Calculated properties

Fe2CoSn3 (space group Cmmm) by DFT (r2SCAN) -> average vacancy-set energy 0.66 eV
Hf7Sn8SiO32(0 0 1) surface (space group Fmmm) by DFT (r2SCAN) -> surface energy 1.33 J m⁻²
Sb4SiSe8 (space group F-43m) by r²SCAN+rVV10 -> ΔE for the lowest-energy site swap of two unlike atoms 1.08 eV
SrLaGa4(11-24) surface (space group P6/mmm) by DFT (r2SCAN) -> workfunction 3.52 eV
In2SnO5 (space group Cmcm) by a calculation of effective masses (r²SCAN on HSE06's structure, without spin-orbit coupling) -> m*_DOS,e 0.23 m₀, density of states effective mass of holes mdh 4.74 m₀, mean hole effective mass mh* 1.96 m₀, smallest splitting between the lowest and next conduction bands near the conduction band minimum 2.36 eV, lightest principal electron mass 0.22 m₀, largest principal value of the conduction-band effective mass tensor 0.25 m₀
L21 Ni2VAl by DFT (r2SCAN) -> volume 11.9 Å^3/atom
HfZr5N3(0 1 0) surface (space group Cmmm) by DFT (r2SCAN) -> r2SCAN energy change on adsorption of H2O without dissociation -1.17 eV
BaSnF6 (space group R-3) by r²SCAN+rVV10 -> ρ_calc 5.41 g/cc, ΔE vs. competing phases -121 meV atom⁻¹, cohesive energy 4.80 eV atom⁻¹
FeAl8Si7O28 (space group P1) by PBE0 -> volume 10.7 Å^3/atom
ZnAuB4C16N16(0 0 1) surface (space group C2/m) by r²SCAN+rVV10 -> surface energy 0.22 J m⁻²
Ba3(BO3)As (space group P63/mmc), neutral B vacancy defect (VB) by DFT (r2SCAN) -> change in net magnetic moment per vacancy 2.99 Bohr magnetons
ordered ZnTe0.875S0.125 (space group F-43m) by the study of doping limits (r²SCAN, against HSE06's band edges) -> n-type doping limit below the conduction band minimum -0.09 eV, p-type Fermi-level pinning energy above the valence-band maximum -0.41 eV, doping limit (lesser of n-type and p-type) -0.41 eV
ScTi2N2 (space group Immm) by r²SCAN+rVV10 -> shear modulus 136 GPa, Young's modulus 327 GPa
orthorhombic LaTaO4 by DFT (r2SCAN) -> B0 140 GPa
BaPdZn (space group P63/mmc) by DFT-LDA -> volume 24.4 Å^3/atom
Pt7CdGe2(1 1 4) surface (space group I4/mmm) by DFT (r2SCAN) -> surface energy 1.38 J m⁻²
BaMg2S3 (space group Immm) by DFT (r2SCAN) -> ρ_calc 3.38 g/cc, ΔE vs. competing phases 22 meV atom⁻¹, cohesive energy 4.28 eV atom⁻¹
AgZn2GaSe4 (space group I-42m) by r²SCAN+rVV10 -> ΔE for the lowest-energy site swap of two unlike atoms 0.33 eV
HfV2O7 (space group Pa-3), neutral O vacancy defect (Va_O), O-rich by r²SCAN+U -> E_form 4.82 eV
spinel Y2MgSe4 by r²SCAN+rVV10 -> ρ_calc 4.42 g/cc, ΔE vs. competing phases 7 meV atom⁻¹, cohesive energy 5.02 eV atom⁻¹
LaAu2Si2 (space group I4/mmm) by DFT (r2SCAN) -> volume 19.6 Å^3/atom [experimental value: volume = 19.15 Å³/atom (diffraction)]
Ta63SbN64 (space group Fm-3m) by DFT (r2SCAN) -> volume 10.8 Å^3/atom
Ru2FeSn (space group Fm-3m) by r²SCAN+rVV10 -> ρ_calc 10.68 g/cc, ΔE vs. competing phases -44 meV atom⁻¹, cohesive energy 5.57 eV atom⁻¹, N(EF) 0.46 per eV per atom
ordered Ba1.875Sr0.125CuO3 (space group C2) by r²SCAN+U -> largest atomic magnetic moment 0.50 Bohr magnetons, magnetic polarization J 0.00 T
zinc-blende AlP (space group F-43m) by DFT (r2SCAN) -> ρ_calc 2.34 g/cc, ΔE vs. competing phases -589 meV atom⁻¹, cohesive energy 4.24 eV atom⁻¹ [experimental value: density = 2.42 g/cm³, cohesive energy = 4.0513 eV per atom (sphalerite, heat of atomization from formation and evaporation heats)]
alpha-Sr3(PO4)2 (space group R-3m), (01-15) surface by DFT (r2SCAN) -> surface energy 0.79 J m⁻²
epsilon-Cu3Sn (space group Cmcm) by DFT (r2SCAN) -> shear modulus 47 GPa, Young's modulus 126 GPa [experimental value: Cu3Sn (Pmmn): shear modulus = 41.69 GPa (293 K, from Young's modulus and Poisson's ratio measured in compression); Cu3Sn (ε): Young's modulus = 133 GPa]
Ni2HfGe (space group Cmcm) by DFT (r2SCAN) -> volume 14.0 Å^3/atom
alpha-TiAu(0 0 1) surface by DFT (r2SCAN) (remark: on (001), O next to Ti, H to Au and Ti) -> kinetic barrier to dissociation of surface-bound H2O with the r2SCAN meta-GGA 1.05 eV, r2SCAN activation energy for H2O dissociation from the gas phase 0.77 eV, r2SCAN dissociative adsorption energy of H2O (adjacent fragments) -0.64 eV, ETS(H2O dissociation, r²SCAN) 0.766 eV
SrMg4Ag (space group Pmma) by DFT (r2SCAN) -> total magnetic moment per atom 0.00 μB/atom
Ho3AlC3 (space group Pmma) by r²SCAN+D4 (remark: 4f moments left out) -> total magnetic moment per atom 0.00 μB/atom
V2WMo (space group Fm-3m) by DFT (r2SCAN) -> ρ_calc 11.05 g/cc, ΔE vs. competing phases 9 meV atom⁻¹, cohesive energy 5.83 eV atom⁻¹, N(EF) 0.73 per eV per atom